DFT results

crystal  symmetry  measured  functional  remark  enthalpy of formation [eV/atom]
Zn3Cd3STe5  P3m1, No. 156  -  PBEsol+D3(BJ)  -  -0.24
ZrHfN2  P-6m2, No. 187  -  DFT-LDA  -  -2.37
Mg4CdS5  R3m, No. 160  -  r²SCAN  doubtful: it includes the strain energy of another functional's geometry  -1.49
Ge3Si3N8  C2, No. 5  -  DFT-LDA  doubtful: it includes the strain energy of another functional's geometry  -0.90
CuSe  P63mc  CuSe (P63/mmc): formation enthalpy = -41 kJ/mol (298 K, thermochemical tables)  PBE+D3(BJ)  -  -0.04
ReSSe  R3m, No. 160  -  PET-MAD-S 1.6 (machine-learned potential)  doubtful: it includes the strain energy of another functional's geometry  -0.19
Mg2PBr  R3m  -  PBE+D3(BJ)  -  -0.79
Al2In4N3As3  Pmm2, No. 25  -  GGA-PBEsol  -  -0.15
BeO (beryllium oxide)  P4_2/mnm, No. 136  BeO (P63mc): formation enthalpy = -599 kJ/mol (298 K)  PBEsol+D3(BJ)  -  -2.84
SnPbO2  P4/nmm, No. 129  -  rev-vdW-DF2  -  -1.34
IrCo3Si4  R3  -  GGA-PBE  -  -0.59
B4 magnesium oxide  -  MgO (Fm-3m): formation enthalpy = -601.7 kJ/mol, or -3.118 eV/atom (298 K, Kubaschewski thermochemical tables)  GGA-PBEsol  -  -2.65